r2SCAN+U+rVV10 predicts that Li4Co3Ti3Sb2O16 [Cm, no. 8] has a largest atomic moment of 2.59 μB, a magnetisation of 0.00 T and a lead of parallel spins over the best other order of -7 meV per magnetic atom.
r²SCAN gives Ba3AlO5 [I4/mcm, no. 140] a largest atomic moment of 0.43 μB, a magnetisation of 0.08 T, a size of the spin polarisation at Fermi level of 100 % and a lead of parallel spins over the best other order of 16 meV per magnetic atom.
r2SCAN+U gives ZnCr3(SO4)6 [R3] a largest atomic moment of 2.40 μB, a magnetisation of 0.22 T, a size of the spin polarisation at Fermi level of 100 % and a lead of parallel spins over the best other order of 10 meV per magnetic atom.
r2SCAN+U predicts that K2NaCuF6 [Fm-3m, no. 225] has a largest atomic moment of 1.24 μB, a magnetisation of 0.00 T and a lead of parallel spins over the best other order of -3 meV per magnetic atom.
r²SCAN gives bcc chromium metal a largest atomic moment of 2.51 μB, a magnetisation of 0.00 T, a size of the spin polarisation at Fermi level of 0.00 % and a lead of parallel spins over the best other order of -260 meV per magnetic atom. Measurements on it find an ordered moment of 0.4 μB (for Cr, neutron diffraction).
r2SCAN+rVV10 predicts that La7GeP5 [Cmcm, no. 63] (remark: the magnetic order is undecided) has a largest atomic moment of 0.09 μB, a magnetisation of 0.02 T and a size of the spin polarisation at Fermi level of 1 %.
r2SCAN+rVV10 predicts that MgMn5O8 [I-4m2, no. 119] (remark: the magnetic order is undecided) has a largest atomic moment of 3.89 μB, a magnetisation of 0.38 T and a lead of parallel spins over the best other order of -78 meV per magnetic atom.
r²SCAN gives MnRhGe [Pnma, no. 62] a largest atomic moment of 3.90 μB, a magnetisation of 1.02 T, a size of the spin polarisation at Fermi level of 3 % and a lead of parallel spins over the best other order of 27 meV per magnetic atom.
r²SCAN gives Tm2CoIn8 [P4/mmm, no. 123] (remark: 4f moments left out; the magnetic order is undecided) a largest atomic moment of 0.37 μB, a magnetisation of 0.00 T, a size of the spin polarisation at Fermi level of 0.00 % and a lead of parallel spins over the best other order of -1 meV per magnetic atom.
r²SCAN predicts that Ag2MnGeTe4 [I-42m, no. 121] has a largest atomic moment of 4.39 μB, a magnetisation of 0.00 T and a lead of parallel spins over the best other order of -13 meV per magnetic atom.
r²SCAN gives HfMo2O6 [P42/mnm, no. 136] a largest atomic moment of 1.13 μB, a magnetisation of 0.44 T, a size of the spin polarisation at Fermi level of 100 % and a lead of parallel spins over the best other order of 26 meV per magnetic atom.
r²SCAN predicts that BaLaO [P4/nmm, no. 129] has a largest atomic moment of 0.15 μB and a size of the spin polarisation at Fermi level of 0.00 %.
r²SCAN predicts that MgCoNi [Amm2, no. 38] has a largest atomic moment of 1.87 μB, a magnetisation of 0.60 T, a size of the spin polarisation at Fermi level of 41 % and a lead of parallel spins over the best other order of 21 meV per magnetic atom.
r²SCAN gives V6CrGe [Pm-3, no. 200] a largest atomic moment of 1.86 μB, a magnetisation of 0.01 T, a size of the spin polarisation at Fermi level of 22 % and a lead of parallel spins over the best other order of 95 meV per magnetic atom.
r2SCAN+U+rVV10 gives Mg2MnF6 [P42/mnm, no. 136] (remark: the magnetic order is undecided) a largest atomic moment of 4.24 μB, a magnetisation of 0.56 T and a lead of parallel spins over the best other order of 0.0 meV per magnetic atom.
r²SCAN gives Gd2Co2Al [Immm, no. 71] a largest atomic moment of 7.27 μB, a magnetisation of 1.58 T and a size of the spin polarisation at Fermi level of 31 %.
r²SCAN gives Y2In [P63/mmc, no. 194] (remark: the magnetic order is undecided) a largest atomic moment of 0.34 μB, a magnetisation of 0.00 T, a size of the spin polarisation at Fermi level of 0.00 % and a lead of parallel spins over the best other order of -3 meV per magnetic atom.
r²SCAN gives Mn6AlSi [P4/mmm] a largest atomic moment of 3.55 μB, a magnetisation of 0.35 T, a size of the spin polarisation at Fermi level of 77 % and a lead of parallel spins over the best other order of -195 meV per magnetic atom.
r²SCAN predicts that Gd2OSe2 [Pnma, no. 62] has a largest atomic moment of 6.87 μB, a magnetisation of 0.00 T and a lead of parallel spins over the best other order of -5 meV per magnetic atom.
r²SCAN gives CsSmMnSe3 [Cmcm, no. 63] (remark: 4f moments left out) a largest atomic moment of 4.16 μB, a magnetisation of 0.00 T and a lead of parallel spins over the best other order of -58 meV per magnetic atom.
r²SCAN predicts that Ag2FeSiS4 [Pmn21, no. 31] has a largest atomic moment of 3.25 μB, a magnetisation of 0.00 T and a lead of parallel spins over the best other order of -6 meV per magnetic atom.
r2SCAN+U gives LiV4O10 [Pm, no. 6] a largest atomic moment of 0.64 μB, a magnetisation of 0.00 T and a lead of parallel spins over the best other order of -18 meV per magnetic atom.
r2SCAN+U gives VWO4 [Pbcn] a largest atomic moment of 1.55 μB, a magnetisation of 0.55 T, a size of the spin polarisation at Fermi level of 100 % and a lead of parallel spins over the best other order of 8 meV per magnetic atom.
r2SCAN+U predicts that ZnVO(SeO3)2 [P21/c] (remark: the magnetic order is undecided) has a largest atomic moment of 0.72 μB, a magnetisation of 0.04 T and a lead of parallel spins over the best other order of 0.0 meV per magnetic atom.
r²SCAN gives AlTi2V2N3 [P63/mmc, no. 194] a largest atomic moment of 0.92 μB, a magnetisation of 0.00 T, a size of the spin polarisation at Fermi level of 0.00 % and a lead of parallel spins over the best other order of -53 meV per magnetic atom.
r²SCAN predicts that LiScVO4 [Imma, no. 74] has a largest atomic moment of 0.75 μB, a magnetisation of 0.00 T and a lead of parallel spins over the best other order of -18 meV per magnetic atom.
r²SCAN gives Fe13Co2 [C2/m, no. 12] a largest atomic moment of 2.86 μB, a magnetisation of 2.55 T, a size of the spin polarisation at Fermi level of 62 % and a lead of parallel spins over the best other order of 124 meV per magnetic atom.
r²SCAN predicts that NpRu6Al5 [Cmmm, no. 65] has a largest atomic moment of 2.13 μB, a magnetisation of 0.10 T, a size of the spin polarisation at Fermi level of 12 % and a lead of parallel spins over the best other order of 10 meV per magnetic atom.
r²SCAN gives ordered Zr0.75Ti0.25N [Pm-3m, no. 221] (remark: the magnetic order is undecided) a largest atomic moment of 0.28 μB, a magnetisation of 0.00 T, a size of the spin polarisation at Fermi level of 0.00 % and a lead of parallel spins over the best other order of -3 meV per magnetic atom.
r2SCAN+U gives HfWO4 [I41/amd] a largest atomic moment of 1.13 μB, a magnetisation of 0.37 T and a lead of parallel spins over the best other order of 2 meV per magnetic atom.
r²SCAN gives BaPd2O4 [I41/a, no. 88] a largest atomic moment of 0.44 μB, a magnetisation of 0.23 T, a size of the spin polarisation at Fermi level of 91 % and a lead of parallel spins over the best other order of 8 meV per magnetic atom.
r2SCAN+rVV10 gives Ti2CuSb3 [P-4m2, no. 115] (remark: the magnetic order is undecided) a largest atomic moment of 0.18 μB, a magnetisation of 0.05 T and a size of the spin polarisation at Fermi level of 13 %.